When SrCa4Ag5 (P4/mmm) (-0.5% biaxial strain in the (001) plane) is calculated with mTASK, the density of electronic states g(E) within roughly 0.2 eV on either side of the Fermi level is 0.621 states/eV per atom.

We ran PBEsol+SOC on YIrAl (P-62m) and found that its density of electronic states g(E) within roughly 0.2 eV on either side of the Fermi level is 0.663 states/eV per atom.

We ran r2SCAN+rVV10 on Mn3Pb (Pm-3m) (remark: not the ground state) and found that its density of electronic states g(E) within roughly 0.2 eV on either side of the Fermi level is 1.139 states/eV per atom, its mean carrier speed at the Fermi energy is 3.152 10⁵ m/s, its electron spin polarization in an energy window around EF is -69.41 % and its highest spin moment of any atom is 3.900 μB.

When L10 VRh is calculated with r2SCAN+SOC, the density of electronic states g(E) within roughly 0.2 eV on either side of the Fermi level is 1.042 states/eV per atom and the mean carrier speed at the Fermi energy is 4.514 10⁵ m/s.

When Ta5Cr4 (I4/mmm) (-1% biaxial strain in the (110) plane) is calculated with LAK, the density of electronic states g(E) within roughly 0.2 eV on either side of the Fermi level is 0.788 states/eV per atom.

We ran DFT-LDA on CaCrRh2 (P4/mmm) (at 6 GPa) and found that its density of electronic states g(E) within roughly 0.2 eV on either side of the Fermi level is 1.178 states/eV per atom, its mean carrier speed at the Fermi energy is 2.401 10⁵ m/s, its highest spin moment of any atom is 0.000 μB and its electron spin polarization in an energy window around EF is 29.12 %.

We ran r²SCAN on Cs2NbBr4I2 (I4/mmm) (remark: doubtful: a missing or small moment may come from starting with too little spin, or none) and found that its density of electronic states g(E) within roughly 0.2 eV on either side of the Fermi level is 1.169 states/eV per atom.

We ran r²SCAN on ordered Cd0.5Zn0.5S (P4/mmm) (on the lattice of CdZnSe2) and found that its density of electronic states g(E) within roughly 0.2 eV on either side of the Fermi level is 0.198 states/eV per atom and its mean carrier speed at the Fermi energy is 2.433 10⁵ m/s.

We ran GGA-PBEsol on Zr3CuN (Cmcm) and found that its density of electronic states g(E) within roughly 0.2 eV on either side of the Fermi level is 0.685 states/eV per atom, its VRH shear modulus G is 74.28 GPa, its Hill-averaged Young's modulus is 192.2 GPa, its Poisson's ratio νH in the Hill approximation is 0.294, its vL (polycrystal) is 5.927 km s⁻¹ and its transverse sound velocity vt of the polycrystalline aggregate is 3.203 km s⁻¹.

When Pb2RuTaO6 (P4/mmm) is calculated with DFT-LDA, the density of electronic states g(E) within roughly 0.2 eV on either side of the Fermi level is 0.437 states/eV per atom, the electron spin polarization in an energy window around EF is -5.19 % and the highest spin moment of any atom is 0.180 μB.

When ZrNbCN (Pmma) (+0.5% biaxial strain in the (001) plane) is calculated with HSE, the density of electronic states g(E) within roughly 0.2 eV on either side of the Fermi level is 0.166 states/eV per atom.

When Zr2CoGe (P21/m) (+0.5% biaxial strain in the (010) plane) is calculated with r²SCAN, the density of electronic states g(E) within roughly 0.2 eV on either side of the Fermi level is 0.916 states/eV per atom, the energy relative to the unstrained structure is 0.457 meV atom⁻¹ and the ⟨σ∥⟩ (tension positive) is 0.819 GPa.

We ran HSE on HfFe2 (Fd-3m) and found that its density of electronic states g(E) within roughly 0.2 eV on either side of the Fermi level is 0.317 states/eV per atom, its electron spin polarization in an energy window around EF is 7.50 % and its highest spin moment of any atom is 2.614 μB.

When RuZn (Pm-3m) is calculated with MS-PBEl, the density of electronic states g(E) within roughly 0.2 eV on either side of the Fermi level is 0.793 states/eV per atom, the mean carrier speed at the Fermi energy is 5.202 10⁵ m/s, the electron spin polarization in an energy window around EF is -44.75 % and the highest spin moment of any atom is 0.964 μB.

We ran GGA-PBEsol on Nb5Ru (Cmmm) (+3% shear strain between [001] and [100]) and found that its density of electronic states g(E) within roughly 0.2 eV on either side of the Fermi level is 0.751 states/eV per atom, its energy relative to the unstrained structure is 2.574 meV atom⁻¹ and its shear stress τ is 1.598 GPa.

We ran DFT-LDA on Ti5ZnGa2 (I4/mmm) and found that its density of electronic states g(E) within roughly 0.2 eV on either side of the Fermi level is 0.971 states/eV per atom.

We ran DFT-LDA on tetragonal perovskite monostrontium ruthenate (I4/mcm) (at 1.5 GPa) and found that its density of electronic states g(E) within roughly 0.2 eV on either side of the Fermi level is 0.731 states/eV per atom, its electron spin polarization in an energy window around EF is -10.73 % and its highest spin moment of any atom is 0.851 μB. As measured, SrRuO3 (Pnma) has an ordered moment of 1.4 μB (for Ru, at a low temperature, by neutron diffraction, on a powder).

When 1T''-VTe2 (C2/m) is calculated with HSE06+D3(BJ), the density of electronic states g(E) within roughly 0.2 eV on either side of the Fermi level is 0.188 states/eV per atom.

When NaCl-type americium monophosphide is calculated with MS-B86bl, the density of electronic states g(E) within roughly 0.2 eV on either side of the Fermi level is 1.710 states/eV per atom, the mean carrier speed at the Fermi energy is 1.482 10⁵ m/s, the electron spin polarization in an energy window around EF is 99.97 % and the highest spin moment of any atom is 6.123 μB.

We ran SCAN on ZrNiGa (P-62m) (on the lattice of TiNiGa) and found that its density of electronic states g(E) within roughly 0.2 eV on either side of the Fermi level is 0.449 states/eV per atom.

We ran GGA-PBEsol on In2GeS4 (I-4m2) (at 8 GPa) and found that its density of electronic states g(E) within roughly 0.2 eV on either side of the Fermi level is 0.180 states/eV per atom.

When KOsOCl4 (C2/m) (+0.8% uniaxial strain along [010]) is calculated with r2SCAN+D3(BJ), the density of electronic states g(E) within roughly 0.2 eV on either side of the Fermi level is 0.534 states/eV per atom, the electron spin polarization in an energy window around EF is -67.79 %, the energy relative to the unstrained structure is 1.023 meV atom⁻¹ and the uniaxial stress σ (positive in tension) is 1.804 GPa.

We ran rev-vdW-DF2 on Sr2AuSn (Amm2) (remark: doubtful: it relaxed to a cell whose proportions differ from the given one's by over 8%) and found that its density of electronic states g(E) within roughly 0.2 eV on either side of the Fermi level is 0.954 states/eV per atom and its mean carrier speed at the Fermi energy is 2.834 10⁵ m/s.

When LaAgGa (P63/mmc) is calculated with r²SCAN, the density of electronic states g(E) within roughly 0.2 eV on either side of the Fermi level is 0.898 states/eV per atom.